DFT results

WMoO$_6$ (Pmm2), (001) plane strained biaxially by -4.5%, remaining dimensions unchanged; DFT (PBEsol); mean in-plane stress, positive in tension: -25.25 GPa
Hf$_3$ZrO$_8$ (P$\bar{4}$2m), [001] axis strained uniaxially by +1%; DFT (PBEsol); theoretical band gap: 4.4 eV
V$_9$Zr (P$\bar{6}$m2); AM05; density of states within about 0.2 eV of the Fermi level: 1.814 states/eV per atom
Ti$_3$AlGe (Pm$\bar{3}$m); DFT-LDA; density of states within about 0.2 eV of the Fermi level: 0.975 states/eV per atom
YSc$_2$N$_3$ (C2/m), (001)-plane biaxial strain: +0.5%; r2SCAN meta-GGA; lowest optical phonon at the zone centre (negative if imaginary): 158.9 cm⁻¹
wurtzite SiC, (0001)-plane biaxial strain: +1.5%; Vashishta (force field); volume: 10 Å³/atom; vs observed: unstrained SiC (P63mc): volume 10.34 Å³/atom (diffraction)
Mn2AlB2 MAB phase (Cmmm), -1.2% uniaxial strain along [100]; DFT (PBE); density of states within about 0.2 eV of the Fermi level: 0.500 states/eV per atom; spin polarisation near the Fermi level: 36.38 %; largest spin moment on one atom: 0.442 μB; energy relative to the unstrained cell: 1.468 meV/atom; uniaxial stress, positive in tension: -4.150 GPa; vs observed: unstrained Mn2AlB2 (Cmmm): ordered moment 0.71 μB (for Mn, at 1.6 K, by neutron diffraction)
ZrTiO$_4$ (Cmmm), (001)-plane biaxial strain: -0.5%; PET-OMAD-S (machine-learned potential); energy relative to the unstrained cell: 0.648 meV/atom; mean in-plane stress, positive in tension: -1.789 GPa
HfNi$_{12}$Ga$_3$ (P4/mmm); DFT (PBEsol); largest spin moment on one atom: 0.000 μB
MnBr$_2$, 2D sheet, constrained to the MnCl$_2$ lattice; r2SCAN meta-GGA (remark: without LO-TO splitting); highest zone-center phonon frequency: 255 cm-1
MnSiN$_2$ (Cm); DFT (PBE) (remark: doubtful: it includes the strain energy of another functional's geometry); formation energy: -0.5 eV/atom
PdNiGeSi (Pmn2$_1$), (001)-plane biaxial strain: +3%; DFT (PBE); longest distance from Pd to its first shell of neighbours: 3.057 Å; strain normal to the (001) plane: -3.046 %
TiSSe, 2D sheet, constrained to the ZrSSe lattice; HSE06 hybrid DFT; theoretical band gap: 1.1 eV
CrReO$_6$ (P4/mmm), P = 10 GPa; DFT (PBE) (remark: doubtful); shortest distance from Cr to its first shell of neighbours: 1.823 Å; longest distance from Cr to its first shell of neighbours: 1.828 Å
cubic Laves phase Be$_2$Cu; RPBE; density of states within about 0.2 eV of the Fermi level: 0.161 states/eV per atom
Sc$_5$Al$_3$N$_8$ (R$\bar{3}$m), [1$\bar{1}$00] axis strained uniaxially by -1.5%; DFT (PBEsol); energy relative to the unstrained cell: 2.994 meV/atom; uniaxial stress, positive in tension: -6.218 GPa
wurtzite ZnS (P6$_3$mc); HSE06@PBE; theoretical band gap: 3.2 eV; vs observed: band gap 3.91 eV (2H, 2 K, gap at Gamma)
PdGeO2 (R-3m), -1.2% biaxial strain in the (0001) plane; r2SCAN meta-GGA; density of states within about 0.2 eV of the Fermi level: 0.614 states/eV per atom; mean Fermi velocity: 2.346 10⁵ m/s
VTaO4 (Cmmm); DFT (PBEsol); formation energy: -2.7 eV/atom
LuAlSe$_3$ (C2/m); MACE-MPA-0 (machine-learned potential); bulk modulus: 48 GPa
HfZr$_3$O$_8$ (P1), [001] axis strained uniaxially by +1.5%; HSE06@PBE; theoretical band gap: 5.7 eV
chalcopyrite MgSiP$_2$; DFT (PBEsol); lattice constant a: 5.735 Å; lattice constant c: 10.08 Å; density: 2.292 g/cm³; mean distance to the nearest neighbour: 2.322 Å; vs observed: a = 5.72, c = 10.11 Å, density 2.3 g/cm³ (chalcopyrite, 298 K, X-ray)
Co$_2$SnSi (Imm2); DFT (PBE); density of states within about 0.4 eV of the Fermi level: 0.662 states/eV per atom
YSc$_4$GaN$_6$ (C2); DFT (PBE) (remark: doubtful); mean electron effective mass: 0.30 m_e
CaNi2P2 (I4/mmm), +1.2% uniaxial strain along [001]; DFT (PBEsol); density of states within about 0.2 eV of the Fermi level: 0.439 states/eV per atom; energy relative to the unstrained cell: 1.166 meV/atom; uniaxial stress, positive in tension: 2.218 GPa
TaS$_2$, 2D sheet; r2SCAN meta-GGA; density of states within about 0.2 eV of the Fermi level: 0.508 states/eV per atom
Mo$_3$AlC$_2$ MAX phase, constrained to the Ta$_3$AlC$_2$ lattice; DFT (PBEsol); density of states within about 0.4 eV of the Fermi level: 0.742 states/eV per atom
InAl3PSbAs2 (Amm2); vdW-DF2 (remark: doubtful: it includes the strain energy of another functional's geometry); formation energy: -0.4 eV/atom
In$_5$AlP$_6$ (Pm), (001)-plane biaxial strain: +0.5%; SevenNet-0 (machine-learned potential); volume: 26 Å³/atom
Y3Sc2InN6 (Cm), -2% biaxial strain in the (001) plane; SevenNet-l3i5 (machine-learned potential); volume: 13 Å³/atom
GeBi$_2$Sb$_2$Te$_7$ (P$\bar{3}$m1); rev-vdW-DF2; formation energy: -0.2 eV/atom
TiMo (Cmmm), [010] axis strained uniaxially by -0.5%; EAM (force field) (remark: doubtful: it relaxed to a cell whose proportions differ from the given one's by over 8%); volume: 16 Å³/atom